DFT results

Compound & Symmetry & Functional & Remark & Result & lab value \\
\hline
elemental gallium-I & - & WC & - & near-Fermi-level density of states (DOS, window half-width ≈ 0.4 eV) 0.235 states/eV per atom & - \\
hexagonal titanium diboride & - & DFT (PBEsol) & - & near-Fermi-level density of states (DOS, window half-width ≈ 0.4 eV) 0.130 states/eV per atom; G$_{Hill}$ 269.6 GPa; Hill-averaged Young's modulus 604.4 GPa; single-crystal elastic constant C11 676.1 GPa; single-crystal elastic constant C12 71.76 GPa; single-crystal elastic constant C13 110.6 GPa & shear modulus 263 GPa, Young's modulus 529 GPa (ceramic), C11 654.4 GPa (single crystal, 300 K), C12 56.5 GPa (single crystal, 300 K, rectangular parallelepiped resonance), C13 101 GPa (hexagonal) \\
fcc calcium metal & - & DFT (r2SCAN) & - & near-Fermi-level density of states (DOS, window half-width ≈ 0.4 eV) 1.052 states/eV per atom & - \\
Bi$_2$LaSr$_3$ & Immm, #71 & DFT (r2SCAN) & - & near-Fermi-level density of states (DOS, window half-width ≈ 0.4 eV) 0.746 states/eV per atom; mixing energy relative to Sr$_2$Bi and La$_2$Bi in the I4/mmm structure 52.58 meV atom⁻¹ & - \\
face-centered cubic elemental silver & - & DFT (PBE) & - & near-Fermi-level density of states (DOS, window half-width ≈ 0.4 eV) 0.288 states/eV per atom & - \\
Al$_3$B$_8$Hf & P6/mmm, #191 & DFT (PBEsol) & - & near-Fermi-level density of states (DOS, window half-width ≈ 0.4 eV) 0.156 states/eV per atom; G$_{Hill}$ 121.2 GPa; Hill-averaged Young's modulus 304.9 GPa; single-crystal elastic constant C11 483.6 GPa; single-crystal elastic constant C12 172.0 GPa; single-crystal elastic constant C13 51.73 GPa & - \\
LiGa & Fd-3m & BLYP & doubtful & near-Fermi-level density of states (DOS, window half-width ≈ 0.4 eV) 0.169 states/eV per atom & - \\
La$_4$P$_3$Se & Pm$\bar{3}$m, #221 & DFT (PBEsol) & - & near-Fermi-level density of states (DOS, window half-width ≈ 0.4 eV) 0.267 states/eV per atom; G$_{Hill}$ 46.38 GPa; Hill-averaged Young's modulus 116.7 GPa; Γ-point frequency of the computational cell's topmost phonon branch 225.6 cm-1; mixing energy relative to LaSe and LaP in the Fm$\bar{3}$m structure -48.32 meV atom⁻¹; Hill-averaged Poisson ratio 0.258 & - \\
CaSr & P4/mmm, #123 & DFT-LDA & - & near-Fermi-level density of states (DOS, window half-width ≈ 0.4 eV) 1.370 states/eV per atom; G$_{Hill}$ 7.36 GPa; Hill-averaged Young's modulus 19.19 GPa; Γ-point frequency of the computational cell's topmost phonon branch 151.1 cm-1; Hill-averaged Poisson ratio 0.305; polycrystalline longitudinal elastic wave velocity v$_l$ 3.260 km/s & - \\
B1 tantalum monocarbide & - & LAK & doubtful & near-Fermi-level density of states (DOS, window half-width ≈ 0.4 eV) 0.278 states/eV per atom & - \\
Lu3TiN4 & Pm-3m & PW91 & doubtful & near-Fermi-level density of states (DOS, window half-width ≈ 0.4 eV) 0.183 states/eV per atom & - \\
AlB2-type HfB2 & P6/mmm & WC & - & near-Fermi-level density of states (DOS, window half-width ≈ 0.4 eV) 0.088 states/eV per atom & - \\
CdMg$_2$ & Cmcm, #63 & RPBE & - & near-Fermi-level density of states (DOS, window half-width ≈ 0.4 eV) 0.312 states/eV per atom & - \\
L12 AuPd$_3$ & - & DFT (PBEsol) & doubtful & near-Fermi-level density of states (DOS, window half-width ≈ 0.4 eV) 1.181 states/eV per atom & - \\
L12 Ir$_3$Ta & - & SCAN & - & near-Fermi-level density of states (DOS, window half-width ≈ 0.4 eV) 0.331 states/eV per atom & - \\
C$_4$TaTi$_3$ & Pm$\bar{3}$m, #221 & SCAN & - & near-Fermi-level density of states (DOS, window half-width ≈ 0.4 eV) 0.214 states/eV per atom & - \\
body-centered cubic potassium metal & - & DFT-LDA & - & near-Fermi-level density of states (DOS, window half-width ≈ 0.4 eV) 0.738 states/eV per atom & - \\
rock salt titanium monocarbide & - & DFT (PBEsol) & - & near-Fermi-level density of states (DOS, window half-width ≈ 0.4 eV) 0.163 states/eV per atom; Drude ħω_p (rms average over x, y and z) 3.594 eV; orientation-averaged ρλ product 23.55 10⁻¹⁶ Ω m² & - \\
Mg2AgRh & Fm-3m & MS2 & - & near-Fermi-level density of states (DOS, window half-width ≈ 0.4 eV) 0.376 states/eV per atom; mixing energy relative to MgRh and MgAg in the Pm$\bar{3}$m structure -11.73 meV atom⁻¹ & - \\
cubic scandium mononitride & - & DFT (PBE) & - & near-Fermi-level density of states (DOS, window half-width ≈ 0.4 eV) 0.034 states/eV per atom; G$_{Hill}$ 156.6 GPa; Hill-averaged Young's modulus 372.6 GPa; single-crystal elastic constant C11 389.7 GPa; single-crystal elastic constant C12 105.1 GPa; single-crystal elastic constant C44 167.0 GPa & - \\
Ag3Pb & Pm-3m & TPSS & doubtful: the k-mesh, or the interpolation on it, may be too coarse & near-Fermi-level density of states (DOS, window half-width ≈ 0.4 eV) 0.297 states/eV per atom & - \\
Cr$_3$W & Fm$\bar{3}$m, #225 & DFT-LDA & - & near-Fermi-level density of states (DOS, window half-width ≈ 0.4 eV) 0.731 states/eV per atom & - \\
Ti & Fm-3m & DFT (PBE) & - & near-Fermi-level density of states (DOS, window half-width ≈ 0.4 eV) 1.696 states/eV per atom & - \\
L12 AgPt$_3$ & - & DFT (PBEsol) & - & near-Fermi-level density of states (DOS, window half-width ≈ 0.4 eV) 0.883 states/eV per atom; Γ-point frequency of the computational cell's topmost phonon branch 205.4 cm-1 & - \\
Cr & Im-3m & DFT (PBEsol) & - & near-Fermi-level density of states (DOS, window half-width ≈ 0.4 eV) 0.740 states/eV per atom; G$_{Hill}$ 132.2 GPa; Hill-averaged Young's modulus 343.4 GPa; single-crystal elastic constant C11 537.7 GPa; single-crystal elastic constant C12 157.5 GPa; single-crystal elastic constant C44 103.3 GPa & shear modulus 117 GPa (bcc), Young's modulus 279 GPa (293 K), C11 350 GPa (single crystal, 293 K), C12 66 GPa (single crystal), C44 99 GPa (bcc, 298 K) \\
Ag$_3$Br$_4$Cu & Pm$\bar{3}$m, #221 & LDA+SOC & - & near-Fermi-level density of states (DOS, window half-width ≈ 0.4 eV) 0.200 states/eV per atom & - \\
PbS$_2$Sc & P4/mmm, #123 & DFT-LDA & - & near-Fermi-level density of states (DOS, window half-width ≈ 0.4 eV) 0.499 states/eV per atom; mixing energy relative to ScS and PbS in the Fm$\bar{3}$m structure 276.9 meV atom⁻¹ & - \\
BH3 & Pm-3m & DFT (PBEsol) & - & near-Fermi-level density of states (DOS, window half-width ≈ 0.4 eV) 0.083 states/eV per atom & - \\
TaAu3 & Fm-3m & PW91 & - & near-Fermi-level density of states (DOS, window half-width ≈ 0.4 eV) 0.418 states/eV per atom & - \\
GaRu & R$\bar{3}$m, #166 & DFT-LDA & - & near-Fermi-level density of states (DOS, window half-width ≈ 0.4 eV) 0.779 states/eV per atom & - \\
Al & Fm-3m & DFT (PBEsol) & - & near-Fermi-level density of states (DOS, window half-width ≈ 0.4 eV) 0.418 states/eV per atom & - \\
face-centered cubic metallic lead & - & PW91 & doubtful & near-Fermi-level density of states (DOS, window half-width ≈ 0.4 eV) 0.480 states/eV per atom & - \\